crystal & symmetry & system & functional & remark & result & measured \\
\hline
In$_{2}$Mn$_{7}$O$_{6}$ & C2/m & - & r²SCAN+rVV10 & - & calculated energy band gap 0.0 eV & - \\
ordered Mg$_{0.25}$Hg$_{0.75}$S & R3m & uniaxially strained by -1% along [1$\bar{1}$00] & MACE-MPA-0 (machine-learned potential) & - & energy relative to the unstrained structure 0.359 meV per atom; tension-positive uniaxial stress -0.434 GPa & - \\
Pt$_{7}$Co & Fm$\bar{3}$m & (001) biaxial strain, ε = +2% & hybrid DFT (HSE06) & doubtful & DOS near E$_{F}$ (about ±0.2 eV) 0.519 states/eV per atom; energy relative to the unstrained structure 9.739 meV per atom; mean in-plane normal stress in the tension-positive convention 5.097 GPa & - \\
Sn$_{3}$AgAu$_{4}$Eu$_{2}$ & P$\bar{4}$m2 & - & PET-OMat-S (machine-learned potential) & without LO-TO splitting & highest optical phonon frequency at Γ 180 cm^-1 & - \\
LiNiC2O6 & R-3 & - & DFT (r2SCAN) & - & heat of formation -1.5 eV atom⁻¹ & - \\
SbF3 & Fm-3m & - & BLYP+D3 & - & calculated energy band gap 3.1 eV & SbF3 (Ama2): optical gap = 4.3 eV (UV-vis-NIR absorption edge) \\
Zr$_{4}$MgN$_{5}$ & Immm & (001) biaxial strain, ε = +3% & hybrid DFT (HSE06) & - & cell volume per atom 12 Å³ per atom & - \\
RuCoAg2Al6 & P3m1 & - & SevenNet-0 (machine-learned potential) & - & stiffness matrix element C44 30.85 GPa; Poisson's ratio (Voigt–Reuss–Hill average) 0.372; polycrystalline longitudinal sound velocity 5.521 km s⁻¹; speed of sound (shear waves, polycrystal) 2.490 km s⁻¹; elastic-constant Debye temperature T$_{D}$ 331.0 K & - \\
CrRbSe$_{2}$O$_{8}$ & P$\bar{3}$ & - & LC-ωPBE & - & maximum spin magnetic moment on a single atom 2.832 μ_B & - \\
BiSbS$_{3}$ & C2/m & - & DFT (PBEsol) & - & cell volume per atom 24 Å³ per atom & - \\
Al$_{4}$Mn$_{3}$PdY$_{2}$ & P$\bar{4}$m2 & - & DFT (r2SCAN) & - & net spin moment 1.1 μ_B/atom & - \\
SnNiCu$_{2}$ & P4/mmm & - & MACE-MPA-0 (machine-learned potential) & - & stiffness matrix element C44 54.66 GPa; Poisson's ratio (Voigt–Reuss–Hill average) 0.337; polycrystalline longitudinal sound velocity 4.546 km s⁻¹; speed of sound (shear waves, polycrystal) 2.253 km s⁻¹; elastic-constant Debye temperature T$_{D}$ 313.4 K & - \\
tetragonal yttrium dicarbide & I4/mmm & sheared by +5.4% between the [100] and [001] axes & DFT (PBEsol) & - & DOS near E$_{F}$ (about ±0.2 eV) 0.252 states/eV per atom; average electron speed at the Fermi level 9.324 10⁵ m/s; energy relative to the unstrained structure 0.947 meV per atom; shearing stress 0.368 GPa & - \\
Zr$_{2}$Si (dizirconium silicide) & I4/mcm & uniaxially strained by +2.4% along [110] & DFT (PBEsol) & - & cell volume per atom 19 Å³ per atom & unstrained Zr2Si (I4/mcm): volume = 19.29 Å³/atom (diffraction) \\
TaPb$_{2}$ScO$_{6}$ & P4/mbm & uniaxially strained by -1% along [100] & hybrid DFT (HSE06) & - & cell volume per atom 13 Å³ per atom & - \\
Co4Pd3 & I4/mmm & - & DFT (PBEsol) & - & net spin moment 1.1 μ_B/atom & - \\